Crystal  Space group  System  measured  Method  Remark  Result
2H-WSe₂  -  +3% biaxial strain in the (0001) plane  unstrained WSe2 (P63/mmc): volume = 20.15 Å³/atom (diffraction)  DFT (LDA)  -  mean atomic volume 20.4 Å³/atom
Ba₂PdHgO₄  P4/mmm  -  -  DFT (LDA)  doubtful  DOS near EF (about ±0.2 eV) 0.253 states/eV per atom
BaSrZr₂O₆  P4/mmm  +1% biaxial strain in the (001) plane  -  PET-MAD-S 1.6 (machine-learned potential)  -  E_strained − E_unstrained 3.159 meV atom⁻¹; half-trace of the in-plane stress tensor (compression negative) 3.413 GPa
tetragonal perovskite SrZrO₃  -  -  -  vdW-DF-C09  -  structural energy difference relative to the Pnma form 9.29 meV atom⁻¹
VReS₂Se₂  P3m1  -  -  PBE+D3(BJ)  -  formation energy per atom -0.56 eV atom⁻¹
SnGe₂SiO₈  P-1  +1% biaxial strain in the (001) plane  -  DFT-PBEsol  -  mean atomic volume 9.8 Å³/atom
Cd₂Fe₂Ta₂O₉  P-3c1  -  -  DFT (r2SCAN)  -  maximum local spin moment 3.690 μB
Ta₂GeC  P-4m2  -  -  SCAN  -  DOS near EF (about ±0.2 eV) 0.568 states/eV per atom; average Fermi velocity 3.183 10⁵ m/s
Cs2SnBr6  Fm-3m  -  -  DFT-PBE  -  calculated band gap 1.46 eV
Mo₃Sb₂  R-3m  -  -  revTPSS  -  DOS near EF (about ±0.2 eV) 0.755 states/eV per atom
ordered WSe₁.₅Te₀.₅  P-3m1  -  -  rev-vdW-DF2  -  effective mass of electrons 0.59 m_0
AgNi₂Sn  Pmm2  -  -  DFT (r2SCAN)  -  DOS near EF (about ±0.2 eV) 0.570 states/eV per atom
CdNiCl₄  -  sheet  -  hybrid DFT (HSE06)  -  maximum local spin moment 1.678 μB
ordered MnGa₀.₅Al₀.₅  Pmmm  spins alternating (010) planes  -  DFT (LDA)  -  DOS near EF (about ±0.4 eV) 0.600 states/eV per atom; maximum local spin moment 2.807 μB
Ta₂PSbS₂  Cm  -  -  DFT-PBEsol  -  DOS near EF (about ±0.2 eV) 0.347 states/eV per atom
NaCl  -  -  band gap = 8.75 eV (at an uncertain temperature)  hybrid DFT (HSE06)  -  calculated band gap 6.57 eV
Mg₃Sb₂  P-3m1  -  band gap = 0.82 eV (0 K)  DFT (LDA)  -  calculated band gap 0.18 eV
wurtzite Si₀.₅Ge₀.₅  P6₃mc  -  -  DFT-PBE  -  bulk elastic modulus 71 GPa
Mg₂ZnO₃  Immm  +4.5% biaxial strain in the (001) plane, other dimensions held  -  DFT-PBEsol  -  calculated minimum direct band gap 2.666 eV
Y₂HfGeO₇  Cm  -  -  MACE-MPA-0 (machine-learned potential)  -  bulk elastic modulus 110 GPa
AlN  -  +3.6% uniaxial strain along [11-20], other dimensions held  unstrained AlN (P63mc): static permittivity = 8.8 (at 10 GHz)  DFT-PBE  -  static dielectric constant 9.2
Ru2PtIrSi4  Pm  -  -  DFT (r2SCAN)  doubtful: it includes the strain energy of another functional's geometry  formation energy per atom -0.70 eV atom⁻¹
ordered AgCl₀.₂₅I₀.₇₅  P3m1  +2% uniaxial strain along [11-20]  -  PET-MAD-S 1.6+D3(BJ) (machine-learned potential)  -  E_strained − E_unstrained 0.535 meV atom⁻¹; uniaxial normal stress (compression negative) 0.292 GPa
RuIrSi₄  R-3m  -0.5% biaxial strain in the (0001) plane  -  PET-MAD-S 1.6 (machine-learned potential)  doubtful: it relaxed to a cell whose proportions differ from the given one's by over 8%  E_strained − E_unstrained 0.791 meV atom⁻¹; half-trace of the in-plane stress tensor (compression negative) -1.632 GPa
rhombohedral NaNiO₂  -  -  NaNiO2 (monoclinic Jahn-Teller distorted layered structure, C2/m): ordered moment = 1 μB (powder, for Ni, neutron diffraction)  DFT-PBEsol  -  DOS near EF (about ±0.2 eV) 0.548 states/eV per atom; average Fermi velocity 1.363 10⁵ m/s; spin polarization P close to the Fermi level 99.53 %; maximum local spin moment 0.725 μB
In₃Ga₂N₄As  Imm2  -  -  DFT-PBE  -  DOS near EF (about ±0.2 eV) 0.083 states/eV per atom
HfTa2NbO8  Imm2  -1% uniaxial strain along [010]  -  DFT (r2SCAN)  -  longest Ta–X distance (X = first-shell neighbor) 2.092 Å; mean transverse strain ε_trans 0.238 %
HfSn₃S₈  P-4m2  at 6 GPa  -  r2SCAN+D3(BJ)  -  mean atomic volume 20.5 Å³/atom
LaNdH₆  R-3m  -2% uniaxial strain along [11-20]  -  PET-OMat-S (machine-learned potential)  -  mean atomic volume 10.4 Å³/atom
FeNiB₂  Pmc2₁  -1.6% uniaxial strain along [010]  -  DFT-PBEsol  doubtful  DOS near EF (about ±0.2 eV) 0.228 states/eV per atom
Zn₇HgSe₆Te₂  Amm2  -  -  PET-OMAD-S (machine-learned potential)  -  G_VRH 23.99 GPa; modulus of elasticity (Hill average) 63.04 GPa
InS  P6₃/mmc  on the lattice of InSe  unstrained InS (Pnnm): highest zone-centre phonon = 317.6 cm⁻¹ (single crystal, 300 K, Raman scattering)  PBE+D3(BJ)  without LO-TO splitting  ω_max(Γ) 260 1/cm